First-principles data

crystal; symmetry; system; observed; method; electron affinity (EA) [eV]
(001)-oriented trirutile magnesium ditantalate surface; -; slab thickness = 4.6 Å; -; HSE06@PBE; 5.05
(11-20)-oriented TiBi2AlO6 surface; R-3; slab thickness = 11.1 Å; -; r2SCAN; 3.20
(100)-oriented Al3P2As surface; I-4m2; slab thickness = 7.9 Å; -; vdW-DF-C09; 4.28
rock-salt KCl; Fm-3m; (110) surface, 11.0 Å film; KCl (Fm-3m): electron affinity = 0.6 eV (published photoelectric threshold minus luminescence-excitation gap); LDA; 1.09